When 99Ru Mössbauer spectroscopy of Zr2MnRu5B2 in P4/mbm, #127 is calculated with r²SCAN, the ⟨δ⟩ relative to Ru metal is -0.14 mm/s.
When CsPbMoF6 in Imma is calculated with r2SCAN+U shifted to the HSE06 gap, the a-axis refractive index at 589 nm is 1.66, the n (E ∥ b, λ = 589 nm) is 1.69 and the refractive index n in the crystallographic c direction at λ = 589 nm is 1.68.
When Sr2Au4InSi3 in P-4m2 is calculated with r²SCAN, the 450 nm reflectance is 46 %, the 550 nm reflectance is 52 %, the 633 nm reflectance is 53 % and the 650 nm reflectance is 53 %.
We ran r2SCAN with spin–orbit coupling on CsCuSeBr6 in C2, #5 and found that its spin splitting ΔEVB is 22 meV and its spin-splitting energy ΔE (CB) is 120 meV.
When La4Pd12Ag in Im-3m, #229 is calculated with r²SCAN, the dNN(Pd–Ag) is 2.63 angstrom, the minimum Pd–Pd interatomic distance is 2.75 angstrom and the dNN(La–Pd) is 3.06 angstrom.
When Y3NiGa2 in Pnma is calculated with r²SCAN, the mean Bader charge on yttrium atoms is 1.52 e, the mean Bader charge on nickel atoms is -1.26 e and the mean Bader charge on gallium atoms is -1.64 e.
We ran r²SCAN on CeIrSi in P213 and found that its mean atomic volume is 21.3 A^3/atom. As measured, CeIrSi (P213) has a volume of 20.75 Å³/atom (diffraction).
When Nb2V2W in Cmcm is calculated with r²SCAN, the density of states at the Fermi level with spin-orbit coupling is 1.00 per eV per atom and the cohesive energy including spin-orbit coupling is 5.90 eV per atom.
When Mg14HfSn in Amm2 is calculated with r²SCAN, the elastic stiffness C44 is 17.2 GPa, the elastic stiffness C55 is 19.7 GPa and the elastic stiffness C66 is 15.8 GPa.
When BaV2F7 in P21/c is calculated with r2SCAN+U, the spin splitting between the valence band edges is 4.91 eV and the energy separation between the spin-up and spin-down conduction band minima is 2.07 eV.
We ran r2SCAN+U on Cu2CoB2O6 in P21/c and found that its enthalpy of formation is -1.74 eV per atom.
We ran r²SCAN on ZrNiIr in Imma, #74 and found that its mean atomic volume is 15.2 A^3/atom.